We ran DFT-r2SCAN on Ti4MnCr in Cmmm (1 + 1 superlattice) and found that its atomic volume is 14.8 Å³/atom.
When GaAl4Mn2Ge in P-6m2 (superlattice, 1/1 stacking) is calculated with DFT-PBEsol, the atomic volume is 14.3 Å³/atom.
We ran DFT-HSE06 on Ag4InGa in C2/m (2 + 2 superlattice) and found that its atomic volume is 18.2 Å³/atom.
When RbHTe in P2_1/m is calculated with r2SCAN+D3(BJ)-ATM, the atomic volume is 33.8 Å³/atom.
When Sc2CuAl3 in P3m1 is calculated with MACE-MPA-0 (machine-learned potential), the atomic volume is 17.8 Å³/atom.
When Cu6InSn in P4/nmm (2 + 2 superlattice) is calculated with vdW-DF3-opt1, the atomic volume is 13.8 Å³/atom.
When Y5P in R-3m is calculated with SevenNet-0 (machine-learned potential) (remark: doubtful: it relaxed to a cell whose proportions differ from the given one's by over 8%), the atomic volume is 30.2 Å³/atom.
Experiment gives SrAgBi (P63/mmc) a volume of 29.10 Å³/atom (diffraction). We ran PET-MAD-S 1.6 (machine-learned potential) on SrAgBi in P63mc and found that its atomic volume is 30.1 Å³/atom.
When PbSnW6 in Pm-3 (superlattice, 1/1 stacking) is calculated with DFT-HSE06, the atomic volume is 16.8 Å³/atom.
When Sn2Cd2SeSTe2 in Pm is calculated with r2SCAN+rVV10, the atomic volume is 27.3 Å³/atom.
When PtCuCr6 in P-4m2 (superlattice, 2/2 stacking) is calculated with DFT-PBEsol, the atomic volume is 11.8 Å³/atom.
We ran DFT-HSE06 on PbSnTh2S6 in Pm (superlattice, 1/1 stacking) and found that its atomic volume is 25.3 Å³/atom.
When NiCoPdMoGe2 in P4mm (superlattice, 1/1 stacking) is calculated with DFT-PBEsol, the atomic volume is 13.4 Å³/atom.
When NiCrW in Imma is calculated with DFT-PBEsol, the atomic volume is 12.2 Å³/atom.
In experiments on ScN (Fm-3m), the volume is 11.46 Å³/atom (diffraction). We ran MS-B86bl on cubic scandium(III) nitride and found that its atomic volume is 11.6 Å³/atom.
When InAgSTe in R3m is calculated with DFT-PBEsol, the atomic volume is 28.6 Å³/atom.
When Nb6TeS in Pm-3 (1 + 1 superlattice) is calculated with AM05, the atomic volume is 17.0 Å³/atom.
We ran MACE-MPA-0 (machine-learned potential) on L12 Co3Pt and found that its atomic volume is 12.3 Å³/atom.
We ran DFT-PBEsol on Yb4Bi2O in I4/mmm and found that its atomic volume is 24.2 Å³/atom.
When ordered MoAs0.5P0.5 in Pmm2 (superlattice, 3/3 stacking) is calculated with DFT-r2SCAN, the atomic volume is 15.3 Å³/atom.
When SnAgPd2 in Fm-3m is calculated with vdW-DF3-opt2, the atomic volume is 16.6 Å³/atom.
When Ga2S2Te in I41md is calculated with AM05, the atomic volume is 25.7 Å³/atom.
We ran DFT-PBEsol on SrZn2Bi2 in I4/mmm and found that its atomic volume is 26.5 Å³/atom.
We ran DFT-PBEsol on Ti4In in Immm and found that its atomic volume is 17.5 Å³/atom.
When Tl2PbCaSe2Br2 in R3m (superlattice, 1/1 stacking) is calculated with rev-vdW-DF2, the atomic volume is 32.0 Å³/atom.
We ran SevenNet-0 (machine-learned potential) on Ir5W in Cmmm and found that its atomic volume is 14.8 Å³/atom.
When Ca2MgBeSb2H2 in P3m1 (1 + 1 superlattice) is calculated with TM, the atomic volume is 19.2 Å³/atom.
When Al4RhPd in P4/mmm (superlattice, 1/1 stacking) is calculated with DFT-r2SCAN, the atomic volume is 16.8 Å³/atom.
As measured, Y (P63/mmc) has a volume of 33.01 Å³/atom (diffraction). When hexagonal close-packed yttrium is calculated with DFT-PBEsol, the atomic volume is 31.3 Å³/atom.
We ran SevenNet-l3i5 (machine-learned potential) on Zn2FeMnZr4 in P4/mmm (superlattice, 1/1 stacking) and found that its atomic volume is 17.7 Å³/atom.
When Ta4ReWCr2 in Pmm2 is calculated with r2SCAN+rVV10, the atomic volume is 15.5 Å³/atom.
We ran PET-OMat-S (machine-learned potential) on Mn4Al2InGa in P4/mmm (1 + 1 superlattice) and found that its atomic volume is 14.2 Å³/atom.